Computed values

Q: What does r2SCAN+D3(BJ) give for the 3C-silicon carbide (110) surface [F-43m] (10.8 Å slab, dangling bonds saturated with H)?
A: The calculated smallest direct gap is 2.304 eV.
As measured, bulk SiC (3C, F-43m) has a smallest direct gap of 6.0 eV (298 K).

Q: What does HSE06@PBE give for an atomically thin sheet of AgP2BiSe6 [R-3] (2-layer stack)?
A: The calculated smallest direct gap is 2.427 eV.
When bulk AgP2BiSe6 (R-3) is measured, the smallest direct gap is 1.67 eV (20 K, micro-thermoreflectance).

Q: What does HSE06@PBE give for yttrium orthoaluminate (YAlO3) [R-3c]?
A: The calculated smallest direct gap is 7.075 eV.

Task: estimate the LDA result for the (11-20) surface of InAlNSb [R3m] (3.8 Å film).
Answer: calculated smallest direct gap 1.675 eV

Q: What does LDA give for the NaCl-type cesium iodide (001) surface (film thickness 15.3 Å)?
A: The calculated smallest direct gap is 4.062 eV.
Experiment gives bulk CsI (B2 (CsCl-type), Pm-3m) a band gap of 6.3 eV.

Task: estimate the HSE06 result for a (110)-oriented surface of silicon (Si) (13.6 Å slab, dangling bonds saturated with H).
Answer: calculated smallest direct gap 1.586 eV
Measurements on Si (Fd-3m) find a smallest direct gap of 3.35 eV (298 K, unstrained, E0' transition at zone centre).

Task: estimate the HSE06@PBE result for the ordered Sr0.5Ca0.5Te (110) surface [P4/mmm] (film thickness 12.9 Å).
Answer: calculated smallest direct gap 2.677 eV

Q: What does PW91 give for the (001) surface of anatase HfO2 [I41/amd] (5.3 Å film)?
A: The calculated smallest direct gap is 3.899 eV.
Experimentally, bulk HfO2 (monoclinic, P21/c) has a smallest direct gap of 5.61 eV (powder, 300 K, diffuse reflectance).

Task: estimate the HSE06@PBE result for BeZnO2 [P3m1].
Answer: calculated smallest direct gap 3.981 eV

Task: estimate the SCAN result for a (001)-oriented slab of silica (SiO2) (~9 Å thick, outermost O replaced by S).
Answer: calculated smallest direct gap 3.296 eV

Task: estimate the PBE result for the ilmenite magnesium metastannate (0001) surface (film thickness 18.6 Å).
Answer: calculated smallest direct gap 3.228 eV

Task: estimate the HSE03 result for an atomically thin sheet of SnSSe [P21/m] (thickness 1 layer).
Answer: calculated smallest direct gap 1.621 eV